According to DFT-PBEsol, rhombohedral As1 C1 Na1 O1 [R3̄] has an εs of 7. According to DFT (r2SCAN), hexagonal C1 Nb1 Sn1 V1 [P6̄m2] has an electrical resistivity at 300 K of 24 μΩ cm. According to PET-OMat-S (machine-learned potential), monoclinic As1 In3 P1 Sb1 [Cm] (remark: without LO-TO splitting) has a highest-frequency Γ mode without LO–TO splitting of 287 cm-1. According to hybrid DFT (HSE06), rhombohedral Cs4 I1 P1 [R3̄m] has a bulk modulus of 7 GPa. At the DFT-PBEsol level, 4H-carborundum (pressure: 15 GPa) shows a volume per atom of 10 Å3/atom. Experiment gives SiC (R3m) at ambient pressure a volume of 10.33 Å³/atom (diffraction). At the r²SCAN+rVV10 level, cubic Bi1 In1 Ti6 [Pm3̄] shows an electronic density of states near the Fermi level (within about 0.2 eV) of 1.569 states/eV per atom. At the r²SCAN+D3(BJ) level, rhombohedral zinc silicon nitride (ZnSiN₂) [R3m] (-1.5% (101̄0) biaxial strain) shows a volume per atom of 10 Å3/atom. At the PET-OMat-S (machine-learned potential) level, monoclinic Pb4 S1 Se2 Te1 [P2/m] (+0.8% (001) biaxial strain) shows a volume per atom of 31 Å3/atom. According to PET-OMAD-S (machine-learned potential), monoclinic Ag2 Al2 Se3 Te1 [C2] has a shear modulus (VRH average) of 16.60 GPa, a Hill Young's modulus EH of 45.26 GPa, a maximum zone-centre vibrational frequency of the computational cell of 344.1 cm-1, a VRH Poisson's ratio of 0.363, a polycrystalline longitudinal sound velocity of 3.863 km/s and a transverse acoustic velocity vT in polycrystalline form of 1.792 km/s. At the optB88-vdW level, tetragonal Ag1 In1 Se4 Sn1 [I4̄] (remark: doubtful: it includes the strain energy of another functional's geometry) shows a formation energy of -0.4 eV/atom. At the hybrid DFT (HSE06) level, NbRu5Al4 [P4/mmm] (remark: without LO-TO splitting) shows a highest-frequency Γ mode without LO–TO splitting of 375 cm-1. At the HISS level, rhombohedral Bi1 Mg1 O3 [R3̄] (-2% (101̄0) biaxial strain) (remark: without LO-TO splitting) shows a highest-frequency Γ mode without LO–TO splitting of 696 cm-1. According to Hartree-Fock+SOC, orthorhombic tritin tetranitride (Sn₃N₄) [Pnma] has a calculated direct band gap of 8.318 eV. In experiments on Sn3N4 (γ, spinel, Fd-3m), the band gap is 1.55 eV. At the DFT-PBEsol level, tetragonal Cs2 Na1 Sb1 Se4 [I4̄2m] shows a C33 of 35.82 GPa, a C44 of 2.57 GPa, a VRH Poisson's ratio of 0.344, a polycrystalline longitudinal sound velocity of 2.223 km/s, a transverse acoustic velocity vT in polycrystalline form of 1.085 km/s and a θD from elastic constants of 111.8 K. At the HSE06+D3 level, rhombohedral elemental fluorine (F) [R3̄m] (pressure: 3 GPa) shows a lowest ω_opt(Γ) (< 0 if imaginary) of 30.32 cm-1. According to BEEF-vdW, tetragonal Al1 Rh2 Zn1 [P4/mmm] has a lowest ω_opt(Γ) (< 0 if imaginary) of 129.3 cm-1. According to DFT (r2SCAN), orthorhombic Al3 Fe6 Si2 V1 [Cmmm] (+1.6% strain applied along the [001] axis) has an electronic density of states near the Fermi level (within about 0.4 eV) of 0.701 states/eV per atom, an energy difference ΔE with respect to the unstrained lattice of 2.723 meV/atom and a uniaxial normal stress (compression negative) of 5.087 GPa. According to HSE06+D3, trigonal Bi4 S3 Sb2 [P3̄m1] (+1.5% (0001) biaxial strain) has a calculated direct band gap of 0.916 eV, an energy difference ΔE with respect to the unstrained lattice of 4.051 meV/atom and an average in-plane stress (tensile positive) of 1.502 GPa. At the hybrid DFT (HSE06) level, cubic Co1 Ga1 Ir1 Zn1 [F4̄3m] shows a volume per atom of 13 Å3/atom. According to DFT-PBEsol, triclinic O1 Se3 Te1 [P1] (+2% (010) biaxial strain) has a calculated E_gap of 1.0 eV. According to DFT-PBEsol, rhombohedral F6 Sc1 Tl1 [R3̄] (+3.6% strain applied along the [0001] axis) (remark: doubtful: two programs disagree under PBEsol) has a lowest ω_opt(Γ) (< 0 if imaginary) of 85.20 cm-1 and a birefringence n∥ − n⊥ relative to the optic axis of 0.045. At the hybrid DFT (HSE06) level, orthorhombic Ge1 Ni1 Zn1 [Pmmm] shows an electronic density of states near the Fermi level (within about 0.2 eV) of 0.349 states/eV per atom and a ⟨vF⟩ of 7.939 10⁵ m/s. According to QSGW, ilmenite lithium metaniobate has a calculated E_gap of 7.0 eV. When LiNbO3 (ferroelectric, R3c) is measured, the optical gap is 3.78 eV (direct, optical absorption). At the DFT-PBEsol level, tetragonal Ag2 Au1 Ti1 [I4/mmm] shows a free-carrier plasma energy in the ab plane of 3.883 eV, a Drude plasma energy ħω_p along the c axis of 2.286 eV, a directionally averaged resistivity–mean free path product of 14.22 10⁻¹⁶ Ω m², a ρλ perpendicular to the c-axis of 11.47 10⁻¹⁶ Ω m², a ρ0 × λ (∥ c) of 27.39 10⁻¹⁶ Ω m² and a VRH Poisson's ratio of 0.356. According to GLLB-SC, SrZnSi2N4 [I-4] has a harmonic average of the effective mass of holes over crystal directions of 1.952 m0. According to hybrid DFT (HSE06), BaAg2Ga2 [I4/mmm] has a bulk modulus of 49 GPa. At the Stillinger-Weber (force field) level, Zn2SSe [P-4m2] shows an E − E(P3m1) of -1.91 meV/atom. At the r²SCAN+D3(BJ) level, rhombohedral zinc tin diarsenide (ZnSnAs₂) [R3m] shows an electronic density of states near the Fermi level (within about 0.2 eV) of 0.035 states/eV per atom. At the DFT (LDA) level, Rb2H2S [C2/c] shows a lowest ω_opt(Γ) (< 0 if imaginary) of -89.17 cm-1. According to WC, TlGa3Al2P6 [P3m1] has a harmonic average of the effective mass of holes over crystal directions of 0.274 m0. At the MACE-MPA-0 (machine-learned potential) level, tetragonal C1 In1 Ir1 Ni2 [P4/mmm] shows a volume per atom of 13 Å3/atom. At the PET-OMat-S (machine-learned potential) level, trigonal Cu3 Li1 Ni8 [P3̄m1] shows a formation energy of 0.0 eV/atom.